1. Cd2SeTe (space group R3m): Stillinger-Weber (force field) elastic stiffness c44 22.36 GPa, isotropic Poisson ratio (VRH) 0.282, polycrystalline longitudinal elastic wave velocity v_l 3.698 km/s, v_t (polycrystal) 2.038 km/s, elastic Debye temperature θ_D 215.9 K
2. Pd2CuSn3 (space group R-3c): SevenNet-l3i5 (machine-learned potential) elastic stiffness c44 31.21 GPa, isotropic Poisson ratio (VRH) 0.426
3. Ir3NbV2 (space group P4/mmm): r2SCAN electronic DOS in a window of about ±0.2 eV centered on the Fermi energy 0.989 states/eV per atom, G_Hill 121.1 GPa, Young's modulus E in the Hill approximation 318.6 GPa, elastic stiffness c11 485.8 GPa, elastic stiffness c12 159.5 GPa, elastic stiffness c13 213.3 GPa
4. ordered Al0.25In0.75Se (space group Cm), P1 site ordering, fraction of unlike pairs = 0%: rev-vdW-DF2 (remark: doubtful: a label or description may not fit the structure that was computed) relative energy E_rel (reference: Cm ordering) 6.543 meV atom⁻¹
5. AlIn2TeSe2 (space group Cm), (001)-plane biaxial strain: -3%, cell clamped out of plane: HSE06+D3 calculated bandgap energy 1.92 eV
6. Pt5CoFe (space group R3m), uniaxial strain ∥ [0001]: +1.5%: r2SCAN electronic DOS in a window of about ±0.2 eV centered on the Fermi energy 0.804 states/eV per atom, degree of spin polarisation around E_F -30.30 %, highest spin magnetic moment among all atomic sites 3.214 μ_B
7. chalcopyrite CdSiAs2 (space group I-42d), -1.5% (100) biaxial strain: HSE06 calculated direct band gap 1.560 eV, directionally averaged hole effective mass (harmonic mean) 0.185 m_0, strain energy per atom 3.810 meV atom⁻¹, mean in-plane stress (negative in compression) -1.609 GPa [measured: unstrained CdSiAs2 (I-42d): band gap 1.55 eV]
8. CH7N7O4 (space group Pc), +0.75% (001) biaxial strain: HSE06+D3 longest center-to-vertex distance in the N coordination polyhedron 1.360 Å, out-of-plane strain normal to (001) -0.852 %
9. Al3GaN2P2 (space group P3m1), +0.75% (11-20) biaxial strain: HSE12 calculated direct band gap 0.249 eV
10. Ga2TlAg3Te6 (space group I-4): PBEsol elastic stiffness c44 21.23 GPa, isotropic Poisson ratio (VRH) 0.346, polycrystalline longitudinal elastic wave velocity v_l 3.236 km/s, v_t (polycrystal) 1.569 km/s, elastic Debye temperature θ_D 166.7 K
11. Al2Ga3AsNP3 (space group C2221), +0.5% (001) biaxial strain: HSE06 calculated bandgap energy 1.89 eV
12. In2Sc4BN7 (space group I4mm): r2SCAN calculated bandgap energy 0.00 eV